Simulation summary

MACE-MPA-0 (machine-learned potential) run on PtNi₅ (No. 10), uniaxial strain ε = +1.5% along [010] finished: volume = 12 Å³/atom
PBE+D3(BJ) run on MoWS4 (P-6m2), +2% biaxial strain in the (0001) plane finished: energy relative to the unstrained cell = 11.82 meV/atom, mean in-plane stress, positive in tension = 5.461 GPa
PET-OMat-S (machine-learned potential) run on Cu₃AuCl₄ (No. 139) finished: lowest optical phonon at the zone centre (negative if imaginary) = -71.56 cm⁻¹
HSE06@PBE run on SrSnS₃ (No. 160) finished: computed band gap = 0.7 eV
PBEsol run on Ba₂ZrTiO₆ (No. 225), +0.5% isotropic strain within the (001) plane (remark: without LO-TO splitting) finished: top optical phonon = 773 cm-1
vdW-DF-cx run on Li₂ZnO₂ (No. 14) finished: computed smallest direct gap = 2.258 eV
PBE run on SnPtS₄ (No. 10) finished: hole mass (harmonic mean over directions) = 0.454 m_e
PBEsol run on Ge₃HfSn₂S₉ (No. 65) finished: energy of formation = -0.1 eV/atom
rev-vdW-DF2 run on CsSnBrI₂ perovskite (No. 123), +0.75% isotropic strain within the (001) plane finished: computed smallest direct gap = 0.531 eV; vs measured: CsSnBrI2 (alloy, Pm-3m): band gap = 1.37 eV (film, optical absorption onset)
LDA run on SnGeSi2O8 (Pm), +2% biaxial strain in the (010) plane finished: volume = 9 Å³/atom
rev-vdW-DF2 run on TaMoSSe₃ (No. 156) finished: computed band gap = 0.0 eV
PBE run on LaGdV2O8 (I-4m2) finished: net moment = 0.6 μB/atom
PBE run on AsSbSeTe₂, nanosheet (remark: doubtful) finished: ionization energy = 5.5 eV
PBEsol run on GaAl₅As₆ (No. 25), uniaxial strain ε = +1% along [010] finished: longest distance from As to its first shell of neighbours = 2.469 Å, mean transverse strain = -0.256 %
PET-OMat-S (machine-learned potential) run on SnCN₂H₅Br₃ (No. 38) (remark: doubtful: it relaxed to a cell whose proportions differ from the given one's by over 8%) finished: volume = 19 Å³/atom
PBE run on CoCu₅Sn₆ (No. 148) finished: density of states within about 0.4 eV of the Fermi level = 0.457 states/eV per atom
PBE+D3(BJ) run on Hf₂S₃Se (No. 156) finished: density = 6.507 g/cm³, mean distance to the nearest neighbour = 2.564 Å, lattice constant a = 3.640 Å, lattice constant c = 11.83 Å, mean distance from the Hf site to its 6 nearest neighbours = 2.575 Å
revPBE+D3(BJ) run on SrSbBr (No. 69) finished: density of states within about 0.2 eV of the Fermi level = 0.511 states/eV per atom
r2SCAN run on Si₆C₅Ge (No. 8), uniaxial strain ε = +1.6% along [001] finished: density of states within about 0.4 eV of the Fermi level = 0.083 states/eV per atom
LDA run on Sc2TaNbO8 (P2), +2.4% uniaxial strain along [100], other dimensions held (remark: doubtful) finished: hole mass (harmonic mean over directions) = 2.646 m_e
PBE run on Sr₂Cu₅Cd₅ (No. 187) (remark: doubtful) finished: density of states within about 0.4 eV of the Fermi level = 0.459 states/eV per atom
PBE run on bcc K (remark: doubtful) finished: volume = 74 Å³/atom; vs measured: volume = 71.77 Å³/atom (66 K, diffraction)
HSE06 run on GeIn₃SbS₇ (No. 156) finished: computed smallest direct gap = 1.444 eV
PET-OMat-S (machine-learned potential) run on Hf₃ZrO₈ (No. 38), uniaxial strain ε = -1.6% along [100] finished: energy relative to the unstrained cell = 2.160 meV/atom, uniaxial stress, positive in tension = -3.748 GPa